## Ca2Mo3O8 (R3m)
HSE results
computed band gap E_g: 2.14 eV

## Ba4As2O (I4mm)
r²SCAN+rVV10 results
computed band gap E_g: 0.93 eV

## CsIr2SbAs (P4/nmm)
r²SCAN results
computed band gap E_g: 0.00 eV

## CdClF (P213)
HSE results
computed band gap E_g: 4.46 eV

## wurtzite-stannite Cu2ZnSiS4
HSE results
computed band gap E_g: 2.67 eV
measured: band gap = 3.04 eV (orthorhombic, wurtzite-derived)

## BaCu3V2O8(OH)2 (C2/m)
r²SCAN results
computed band gap E_g: 1.00 eV

## Cs2AgInBr6 (I-42m)
HSEsol results
computed band gap E_g: 3.71 eV
measured: Cs2AgInBr6 (Fm-3m): optical gap = 2.36 eV (powder, diffuse reflectance)

## CrMoCl6 (R3)
GGA-PBE results
computed band gap E_g: 1.02 eV

## Bi2B3O6(BO3) (C2)
HSE results
computed band gap E_g: 5.42 eV

## Rb2LiWBr6 (R3m)
r²SCAN results
computed band gap E_g: 1.26 eV

## AgCl2 (P2_1/c)
r²SCAN+rVV10 results
computed band gap E_g: 0.00 eV

## ZrVSe2 (P2_1/m)
r²SCAN results
computed band gap E_g: 0.00 eV

## Ba2SrI6 (P-3)
r²SCAN+rVV10 results
computed band gap E_g: 3.99 eV

## InIr2NbS6 (R3)
r²SCAN+rVV10 results
computed band gap E_g: 0.65 eV

## NaPd8 (I4/mmm)
r²SCAN results
computed band gap E_g: 0.00 eV

## SrPb2Cl6 (P-62m)
G0W0 with spin-orbit coupling results
computed band gap E_g: 4.46 eV

## Hg3Re2O8 (P-1)
r²SCAN+rVV10 results
computed band gap E_g: 2.40 eV

## SrAg2SiS4 (I-42m)
HSE results
computed band gap E_g: 1.74 eV
measured: band gap = 2.08 eV (tetragonal Ag2BaGeS4 type, powder, diffuse reflectance)

## ScAlTe3 (R3m)
HSE results
computed band gap E_g: 1.09 eV

## Li2AgVO4 (I-42m)
HSE results
computed band gap E_g: 3.37 eV

## TlCl (P2_13)
HSE results
computed band gap E_g: 3.52 eV
measured: TlCl (Pm-3m): band gap = 3.2 eV (single crystal, luminescence excitation spectra)

## BaPbCu4O4 (P2/c)
r²SCAN results
computed band gap E_g: 1.52 eV

## Al2AsP (P-4m2)
HSE results
computed band gap E_g: 1.91 eV

## KAuSe2 (P4/mbm)
r²SCAN results
computed band gap E_g: 1.04 eV